Formula  Symmetry  Case  Theory  Remark  Result  experiment
Li₂Cr₃NbO₈  R3̄m, #166  -  MACE-MPA-0 (machine-learned potential)  not the ground state  mean atomic volume 11.0 A^3/atom  -
clinopyroxene MgGeO₃  C2/c, #15  uniaxial strain ∥ [001]: +2.4%  HSE06@PBE  -  theoretical band-gap energy 4.41 eV  unstrained MgGeO3 (Pbca): optical gap = 5.68 eV (polycrystal, 295 K, diffuse reflectance)
ordered Sc₀.₇₅Al₀.₂₅N  P4̄3m, #215  uniaxial strain ∥ [110]: +1.5%  DFT-r2SCAN  without LO-TO splitting  top zone-centre optical mode 638 1/cm  -
ordered Zr₀.₂₅Ti₀.₇₅O₂  P4̄m2, #115  under an applied pressure of 12 GPa  GFN1-xTB (tight binding)  doubtful  directionally averaged hole effective mass (harmonic mean) 1.118 m0  -
α-Cr₂O₃  -  (0001)-plane biaxial strain: +1%, cell clamped out of plane  DFT-PBEsol  -  net magnetization 0.00 μB per atom  -
Eu₂Fe₁₂Co₅  R3̄m, #166  -  PBE+U  -  mean atomic volume 13.8 A^3/atom  -
MgZnAsF  P3m1, #156  -  r²SCAN+SOC  -  theoretical min. direct gap 1.487 eV  -
vacancy-ordered double perovskite Rb₂TeCl₆  -  -  DFT-HSE06  -  theoretical band-gap energy 3.48 eV  optical gap = 2.38 eV (300 K, diffuse reflectance)